Task: estimate the DFT-PBEsol result for K₂CdSnI₆ (#146).
Answer: hole mass (harmonic mean over directions) 0.649 m_e

Task: estimate the SCAN result for C₄H₈N₂O₃ (#4) (at 3 GPa).
Answer: calculated band gap 4.78 eV
In experiments on C4H8N2O3 (P21) at ambient pressure, the optical gap is 4.95 eV (powder, 300 K, optical absorption onset).

Task: estimate the PET-OMat-S (machine-learned potential) result for MnFe₂Cd (#123).
Answer: lowest optical phonon at the zone centre (negative if imaginary) 95.11 cm⁻¹

Task: estimate the DFT-r2SCAN result for Ga₂Al₂PSb₃ (#5).
Answer: volume 26.7 Å³ per atom

Task: estimate the DFT-PBEsol result for CoSi₂ (#191).
Answer: density of states within about 0.2 eV of the Fermi level 0.963 states/eV per atom, mean Fermi velocity 3.681 10⁵ m/s and energy relative to the I4/mcm structure 702.5 meV/atom

Task: estimate the PBEsol+SOC result for Ca₂CrO₃Br (#129) (remark: not the ground state).
Answer: calculated band gap 0.58 eV

Task: estimate the DFT-HSE06 result for NaNCO (#63) (in the unit cell of AgNCO).
Answer: calculated band gap 6.28 eV

Q: What does LAK give for KSrSb (#129)?
A: The formation energy is -0.84 eV per atom.